AM05 gives Ca<sub>4</sub>H<sub>6</sub>BrCl [#12] (ε = +3% along [010], all other strain components zero) a hole conductivity effective mass (directional harmonic mean) of 0.215 m₀.
N12-SX gives Mg5Pd4Pt [P4/mmm] a calculated energy band gap of 0.00 eV.
GW (G0W0 from PBEsol) predicts that LaCuO3 [Pm-3m] (at 16 GPa) has a density of electronic states g(E) within roughly 0.2 eV on either side of the Fermi level of 0.194 states/eV per atom.
DFT-PBEsol predicts that CdSnBi<sub>2</sub> [#225] (under 3 GPa) has a mean atomic volume of 26.2 Å3/atom.
DFT-r2SCAN gives MgCu<sub>2</sub>PbSe<sub>4</sub> [#82] a mean atomic volume of 24.8 Å3/atom.
DFT-PBEsol gives In<sub>8</sub>Al<sub>2</sub>P<sub>8</sub>BiSb [#6] (-2% isotropic strain within the (010) plane) a strain-induced change in total energy of 6.438 meV atom⁻¹ and a mean in-plane stress (negative in compression) of -2.139 GPa.
DFT-PBEsol predicts that MgCdPbSnTe<sub>4</sub> [#10] has a mean atomic volume of 29.5 Å3/atom.
r2SCAN+D3(BJ) gives NbF4 [I4/mmm] (+3% biaxial strain in the (001) plane) a strain component in the direction normal to (001) of -0.354 %.
DFT-r2SCAN gives Pb<sub>5</sub>SO<sub>8</sub> [#14] (-1% isotropic strain within the (001) plane) a mean atomic volume of 17.8 Å3/atom. Experiment gives unstrained Pb5SO8 (P21/c) a volume of 17.52 Å³/atom (diffraction).
DFT-PBEsol gives orthorhombic MnAl<sub>6</sub> (+2.4% shear, axes [001] and [100]) a density of electronic states g(E) within roughly 0.4 eV on either side of the Fermi level of 0.345 states/eV per atom, a strain-induced change in total energy of 1.533 meV atom⁻¹ and a shear stress of 1.370 GPa.
DFT-r2SCAN predicts that CaMg2Ru [Cmcm] has a mass per unit volume of 3.568 g/cc, an average nearest-neighbor distance of 2.782 angstrom, an a-axis lattice constant of 4.254 angstrom, a lattice constant b of 10.30 angstrom, a length of lattice vector c of 8.060 angstrom and a ⟨d⟩ from the Ru site to its 9 NNs of 2.819 angstrom.
DFT-PBEsol gives ordered Hf<sub>0.2</sub>Ti<sub>0.8</sub>W [#123] a formation energy from the elements of 0.10 eV atom⁻¹.
HSE06+D3 predicts that C<sub>4</sub>H<sub>20</sub>B<sub>4</sub>Cl<sub>2</sub>N<sub>2</sub>O<sub>6</sub> [#2] (+1.6% [010] uniaxial strain) has a calculated energy band gap of 5.40 eV.
DFT-PBEsol gives Cs<sub>2</sub>CuAuCl<sub>2</sub>Br<sub>4</sub> [#139] (-3% [100] uniaxial strain) an average electron effective mass of 0.22 m₀.
rSCAN predicts that BaFeSeO₆ [P312] has a magnetic moment per atom of 0.22 Bohr magnetons per atom.
DFT (LDA) predicts that RhAl<sub>2</sub> [#225] has a calculated energy band gap of 0.00 eV.
DFT-r2SCAN predicts that theta-alumina [#12] (ε = +3.6% along [100], all other strain components zero) (remark: doubtful: two programs disagree under PBEsol) has a strain-induced change in total energy of 10.39 meV atom⁻¹.
DFT-HSE06 predicts that antiperovskite Sr<sub>3</sub>SnO has a calculated lowest direct bandgap of 0.223 eV and a 50th-percentile optical transition energy of 3.010 eV.
DFT-PBEsol predicts that CuAg<sub>7</sub> [#225] (remark: without LO-TO splitting) has a highest phonon wavenumber at q = 0 (without LO–TO splitting) of 197 1/cm.
DFT-r2SCAN predicts that PbVO<sub>2</sub>H [#123] has a formation energy from the elements of -1.41 eV atom⁻¹.
DFT-r2SCAN gives InAl<sub>6</sub>BN<sub>8</sub> [#156] a hole conductivity effective mass (directional harmonic mean) of 0.798 m₀.
MS-PBEl gives trinickel silicide (Ni<sub>3</sub>Si) [#221] (-1% isotropic strain within the (110) plane) a mean atomic volume of 10.3 Å3/atom.
GAM gives Mg3STe2 [P3m1] a mean atomic volume of 31.0 Å3/atom.
DFT-PBEsol predicts that HfTi<sub>2</sub>Ga<sub>4</sub> [#71] has a mean atomic volume of 16.1 Å3/atom.
DFT-PBEsol gives ordered Sr<sub>0.8</sub>Ba<sub>0.2</sub>O [#87] (remark: doubtful) a hole conductivity effective mass (directional harmonic mean) of 0.870 m₀.
r2SCAN+D3(BJ) predicts that titanium diselenide (TiSe<sub>2</sub>) [#160] (under 0.5 GPa) has a mean atomic volume of 21.7 Å3/atom. In the lab, TiSe2 (P-3m1) at ambient pressure shows a volume of 21.80 Å³/atom (diffraction).
DFT-r2SCAN predicts that LiScNbCoCu<sub>2</sub>Al<sub>3</sub> [#6] has a bulk modulus of 105 GPa.
MACE-MPA-0 (machine-learned potential) predicts that Ni<sub>3</sub>Ir<sub>4</sub> [#139] has a modulus of rigidity (Hill average) of 146.5 GPa, a modulus of elasticity (Hill average) of 379.7 GPa, a C11 of 536.0 GPa, a C12 of 178.8 GPa, a C13 of 237.2 GPa and a C33 of 417.1 GPa.
DFT-r2SCAN predicts that SnHg<sub>4</sub>SeTe<sub>4</sub> [#44] has a hole conductivity effective mass (directional harmonic mean) of 1.544 m₀.
DFT-PBEsol gives Y<sub>4</sub>PdGa<sub>3</sub> [#44] a formation energy from the elements of -0.72 eV atom⁻¹.
PET-OMat-S (machine-learned potential) predicts that Ba<sub>2</sub>Fe<sub>13</sub>O<sub>22</sub> [#64] has a modulus of rigidity (Hill average) of 69.48 GPa, a modulus of elasticity (Hill average) of 178.8 GPa, an isotropic Poisson ratio (VRH) of 0.287, a v<sub>L</sub> (polycrystal) of 6.673 km s⁻¹, an aggregate shear-wave velocity V<sub>S</sub> of 3.647 km s⁻¹ and a Debye temperature from elastic constants of 534.6 K.
DFT-HSE06 gives CuHg<sub>2</sub>AlSe<sub>4</sub> [#8] (+2% [001] uniaxial strain) a calculated energy band gap of 0.61 eV.